DFT results

Q: What does r2SCAN meta-GGA give for LaIrIn5 (space group P4/mmm, #123)?
A: The resistivity at 300 K (a) is 13 μΩ cm and the resistivity at 300 K (c) is 20 μΩ cm.

Q: What does r2SCAN meta-GGA give for ZrZnGaAl (space group Pmmm, #47)?
A: The resistivity at 300 K (a) is 6.6 μΩ cm, the resistivity at 300 K (b) is 7.6 μΩ cm and the resistivity at 300 K (c) is 7.1 μΩ cm.

Q: What does DFT (PBEsol) give for SrCr2As2 (space group I4/mmm, #139)?
A: The resistivity at 300 K (a) is 31 μΩ cm and the resistivity at 300 K (c) is 290 μΩ cm.
When SrCr2As2 (I4/mmm) is measured, the resistivity is 48 μΩ cm (in the basal plane, 300 K, four-probe) and the resistivity is 430 μΩ cm (along c, 300 K, two-probe with soldered Sn contacts).

Task: estimate the DFT (PBEsol) result for WCo7 (space group P-6m2, #187).
Answer: resistivity at 300 K (a) 29 μΩ cm and resistivity at 300 K (c) 23 μΩ cm